First-principles data

Zr$_{3}$AuC (#63), (110) surface, 9.7 Å thin film
functional: GGA-PBEsol
surface energy: 2.19 J/m²

BaTlAs (P3m1), (11-20) surface, 6.9 Å film
functional: r2SCAN+D4
electron affinity: 2.51 eV

Cd2OSe (I-42d), (110) surface, 3.9 Å film
functional: r2SCAN+D4
electron affinity: 3.93 eV

HfSnS$_{2}$Te$_{2}$ (#10), isolated sheet, number of layers: 1
functional: r2SCAN+D3(BJ)
remark: doubtful
work function: 5.45 eV

Ba$_{2}$CoNiGa$_{4}$ (#2)
functional: PET-OMat-S (machine-learned potential)
shear modulus (Hill average): 22.40 GPa
Young's modulus (Hill average): 58.48 GPa
highest zone-centre vibration of the computed cell: 221.4 cm⁻¹
energy of mixing from BaNiGa2 and BaCoGa2 in the Cmcm structure: -1.302 meV/atom
Poisson's ratio (Hill average): 0.305
longitudinal speed of sound in a polycrystal: 3.593 km/s

Sc2FeIr5B2 (P4/mbm), Ga substituting for B, 1 in 8
functional: r²SCAN
lattice constant a: 9.343 Å
lattice constant c: 3.109 Å
mean distance from the doped site to its 6 nearest neighbours: 2.392 Å
change in volume per atom: 2.158 %

IrNiSi (#216)
functional: PET-OMat-S (machine-learned potential)
lowest optical phonon at the zone centre (negative if imaginary): 219.7 cm⁻¹

Pb$_{6}$SSe$_{2}$Te$_{3}$ (#156), point defect Sb$_{Pb}$ (site 1 of 6), 1 out of 18
functional: GGA-PBEsol
substitution energy: 1.25 eV

Fe$_{9}$Co$_{2}$Pt (#123)
functional: r²SCAN
density of states within about 0.4 eV of the Fermi level: 0.425 states/eV per atom
spin polarisation near the Fermi level: -39.23 %
largest spin moment on one atom: 2.923 μB

ZrTa$_{3}$Ir$_{4}$Si$_{4}$ (#6), point defect Mo$_{Ta}$ (next to 6 Ir, 5 Si and 4 Ta), 1 out of 6
functional: mBEEF
density of states within about 0.4 eV of the Fermi level: 0.378 states/eV per atom

MgAg$_{3}$ (#194)
functional: GGA-PBEsol
volume: 17.0 Å³ per atom
experimental value: MgAg3 (Pm-3m): volume = 17.34 Å³/atom (diffraction)

BaPbZr2O6 (Cm)
functional: r²SCAN
lattice constant a: 5.979 Å
lattice constant b: 5.912 Å
lattice constant c: 8.364 Å